We ran r²SCAN on dicobalt boride (space group Fddd) and found that its net spin moment is 0.92 μ_B/atom. As measured, Co2B (I4/mcm) has a saturation moment per atom of 0.5222 μB (single crystal, easy-axis spontaneous magnetization from Arrott-Belov plots). We ran r2SCAN+rVV10 on (C6H10N2)Br2 (space group P-1) and found that its net spin moment is 0.00 μ_B/atom. We ran r²SCAN on CaFe3Ga2 (space group P6/mmm) (remark: the magnetic order is undecided) and found that its net spin moment is 1.13 μ_B/atom. When Ba4CuNb2O22Pb2TaTi4 (space group P4/mmm) is calculated with r²SCAN, the net spin moment is 0.00 μ_B/atom. We ran r2SCAN+rVV10 on MgZnSe2 (space group Pmn21) and found that its net spin moment is 0.00 μ_B/atom. We ran r²SCAN on Nb5O13Rb (space group Immm) and found that its net spin moment is 0.00 μ_B/atom. We ran r²SCAN on BaKMoO6Sc (space group P4/nmm) and found that its net spin moment is 0.00 μ_B/atom. We ran r²SCAN on Hf5ZrS8 (space group Pm) and found that its net spin moment is 0.00 μ_B/atom. We ran r2SCAN+rVV10 on CrHgO6Pb2 (space group P-1) and found that its net spin moment is 0.00 μ_B/atom. When indium arsenate (space group C2/m) is calculated with r2SCAN+rVV10, the net spin moment is 0.00 μ_B/atom. We ran r²SCAN on SrLa2Ga2O7 (space group Ama2) and found that its net spin moment is 0.00 μ_B/atom. We ran r2SCANh on AgBi12In19O48 (space group P1) and found that its net spin moment is 0.00 μ_B/atom. When BFeRh (space group Cmcm) is calculated with r²SCAN, the net spin moment is 0.99 μ_B/atom. When Fe2O7Zn4 (space group P2_1/m) is calculated with r2SCAN+U, the net spin moment is 0.00 μ_B/atom. When Ni2P2Sc (space group P-3m1) is calculated with r²SCAN, the net spin moment is 0.00 μ_B/atom. When GaRhZn2 (space group Cmme) is calculated with r2SCAN+rVV10, the net spin moment is 0.00 μ_B/atom.